DFT (r2SCAN) predicts that MgRhIn2 [Cmcm] has a volume per atom of 20.0 Å³ per atom.
SevenNet-0+D3(BJ) (machine-learned potential) gives LaSbO4 [C2/c] a volume per atom of 14.0 Å³ per atom.
DFT (PBEsol) predicts that chalcopyrite MgSiN2 (remark: doubtful: it relaxed to a cell whose proportions differ from the given one's by over 8%) has a volume per atom of 10.6 Å³ per atom.
DFT (PBEsol) predicts that Ca3Pd [Pnma] has a volume per atom of 30.0 Å³ per atom.
DFT (r2SCAN) predicts that Sc5SeS5 [C2/m] has a volume per atom of 19.6 Å³ per atom.
SevenNet-0 (machine-learned potential) predicts that Ag2CdGeSeTe3 [Cm] has a volume per atom of 31.7 Å³ per atom.
DFT (PBEsol) predicts that MnVCo4Sn6 [Immm] has a volume per atom of 17.3 Å³ per atom.
DFT (r2SCAN) gives Hf6CrSnPb [P-6] a volume per atom of 21.1 Å³ per atom.
DFT (r2SCAN) gives NbRh3 [Pm-3m] a volume per atom of 14.5 Å³ per atom. As measured, NbRh3 (Pm-3m) has a volume of 14.43 Å³/atom (diffraction).
PET-MAD-S 1.6 (machine-learned potential) predicts that Cu2GeTe3 [Cm] has a volume per atom of 26.9 Å³ per atom.
r2SCAN+rVV10 predicts that MgSc3Ni2 [P4/mmm] has a volume per atom of 18.1 Å³ per atom.
DFT (LDA) predicts that In2Ga2TeSe2S [Pm] has a volume per atom of 26.8 Å³ per atom.
PET-OMAD-S (machine-learned potential) predicts that Sc5SiSe4 [I4/m] has a volume per atom of 19.7 Å³ per atom.
r2SCAN+SOC predicts that Sc8AsP3Sb4 [I4/mmm] has a volume per atom of 22.4 Å³ per atom.
DFT (PBEsol) predicts that CrMo3Fe2 [Amm2] has a volume per atom of 13.2 Å³ per atom.
DFT (LDA) gives ScSbS3 [C2/m] a volume per atom of 20.1 Å³ per atom.
DFT (PBEsol) predicts that Mo3GeSi5 [Imm2] has a volume per atom of 13.5 Å³ per atom.
PET-OMat-S (machine-learned potential) predicts that TaMnPt2 [I4/mmm] has a volume per atom of 15.3 Å³ per atom.
DFT (PBEsol) gives GdAu2In [Fm-3m] a volume per atom of 20.8 Å³ per atom. In experiments on it, the volume is 20.89 Å³/atom (diffraction).
DFT (r2SCAN) predicts that Zn3CdGa2N2O4 [P1] has a volume per atom of 12.4 Å³ per atom.
DFT (PBEsol) gives Zn2Ag3 [C2/m] a volume per atom of 15.5 Å³ per atom.
PET-OMAD-S (machine-learned potential) predicts that Li2Ti2Pt2AlGa [P4mm] has a volume per atom of 14.7 Å³ per atom.
PET-OMAD-S (machine-learned potential) gives Zr4Pt2Pd2Al3Ga [Imm2] a volume per atom of 16.8 Å³ per atom.
PET-MAD-S 1.6 (machine-learned potential) gives Sr2Pd2In3 [C2/m] a volume per atom of 25.0 Å³ per atom.
DFT (r2SCAN) predicts that UCdO4 [Cmmm] has a volume per atom of 14.3 Å³ per atom. As measured, it has a volume of 14.09 Å³/atom (diffraction).
MACE-MPA-0 (machine-learned potential) predicts that Ir2CoAl [P3m1] has a volume per atom of 13.5 Å³ per atom.
PET-OMat-S (machine-learned potential) gives MgHfBi [P4/nmm] a volume per atom of 24.5 Å³ per atom.
DFT (PBEsol) gives Sc6Zn2Cd3Si [Amm2] a volume per atom of 19.4 Å³ per atom.
DFT (PBEsol) gives Bi4P4Te3S [Pm] a volume per atom of 25.7 Å³ per atom.
MACE-MPA-0+D3(BJ) (machine-learned potential) gives Mg4TeSeCl4 [C2/m] a volume per atom of 22.6 Å³ per atom.
DFT (PBEsol) gives cubic BaF2 [Fm-3m] a volume per atom of 19.3 Å³ per atom. Measurements on BaF2 (Fm-3m) find a volume of 19.86 Å³/atom (diffraction).
PET-MAD-S 1.6 (machine-learned potential) predicts that InGaAs2 [Amm2] has a volume per atom of 21.6 Å³ per atom.